Computed values

At the r²SCAN+D3(BJ)-ATM level, Rb$_2$TiCl$_4$Br$_2$ in No. 139 shows a cell volume per atom of 29 Å³ per atom.
According to AM05, ordered BaSe$_{0.25}$Te$_{0.75}$ in No. 65 has a cell volume per atom of 41 Å³ per atom.
According to MACE-MPA-0 (machine-learned potential), Zr$_3$N in No. 163 has a cell volume per atom of 18 Å³ per atom.
At the WC level, CaSiO3 in Cmcm shows a cell volume per atom of 9 Å³ per atom. As measured, CaSiO3 (P-1) has a volume of 13.23 Å³/atom (diffraction).
At the OFR2 level, SrCaPt2Al6 in Amm2 shows a cell volume per atom of 20 Å³ per atom.
At the PBEsol level, Cs4CuAgAs2 in #12 shows a cell volume per atom of 34 Å³ per atom.
According to HSE06, MgHfTiAg in No. 35 has a cell volume per atom of 20 Å³ per atom.
At the PBEsol level, Fr2Se3 in Cmc21 shows a cell volume per atom of 38 Å³ per atom.
At the PET-OMAD-S (machine-learned potential) level, InGaNAs in No. 8 shows a cell volume per atom of 19 Å³ per atom.
According to PET-OMAD-S (machine-learned potential), SnPb2P2Se6 in P3 has a cell volume per atom of 27 Å³ per atom.
At the r²SCAN+D3(BJ) level, HfTaAg in No. 129 shows a cell volume per atom of 19 Å³ per atom.
According to HSE06, CsAuTe in Pmma has a cell volume per atom of 42 Å³ per atom. Experimentally, CsAuTe (Pmma) has a volume of 39.55 Å³/atom (diffraction).